Simulation summary

Crystal & Symmetry & System & measured & Method & Remark & Computed band gap [eV] \\
\hline
InAlN2 & Cm & - & Al0.5In0.5N (alloy, wurtzite, P63mc): optical gap 2.56 eV (film, sputtered on sapphire, degenerate n-type 10^20-10^21 cm-3, Burstein-Moss shifted) & HSE06@PBE & - & 2.28 \\
BaPd2P2 & P4/mmm & at 0.5 GPa & - & DFT (PBE) & - & 0.00 \\
ZnCdO2 & No. 156 & - & - & PBE0 & - & 1.92 \\
SnSiO4 & No. 14 & external pressure of 2 GPa & - & HSE06@PBE & - & 4.07 \\
rock-salt AgCl & Fm-3m & +2.4% biaxial strain in the (111) plane & unstrained AgCl (Fm-3m): band gap 3.2 eV (indirect) & GW (G0W0@PBE) & - & 2.23 \\
Ti3SrBa2O9 & No. 35 & -1.2% (010) biaxial strain & - & DFT (LDA) & - & 1.75 \\
Zr3Se4Te2 & No. 164 & - & - & DFT (PBEsol) & - & 0.00 \\
Ni3CoSi2 & No. 26 & [100]–[010] shear strain: +1.5% & - & DFT (r2SCAN) & - & 0.00 \\
PbSi3C4 & Amm2 & Pm order & - & PBE+D3(BJ) & - & 0.58 \\
2H-WSe2 & - & [1-100] axis strained uniaxially by +1.6% & WSe2 (P63/mmc): band gap 1.2 eV (n-type) & DFT (r2SCAN) & - & 0.96 \\
InB3N4 & No. 215 & - & - & DFT (PBEsol) & - & 3.37 \\
wilkmanite (Ni3Se4) & No. 12 & - & band gap 0 eV (metallic, no gap) & DFT (r2SCAN) & - & 0.00 \\
FeTe & No. 225 & - & - & DFT (PBE) & not the ground state & 0.00 \\
Al2LuLaO6 & No. 155 & - & - & DFT (LDA) & - & 4.84 \\
Al4Co2MoW & No. 25 & +1% (001) biaxial strain, out-of-plane dimension fixed & - & vdW-DF-cx & not the ground state & 0.00 \\
Ge4Se3Te & Pm & - & - & rev-vdW-DF2 & - & 0.44 \\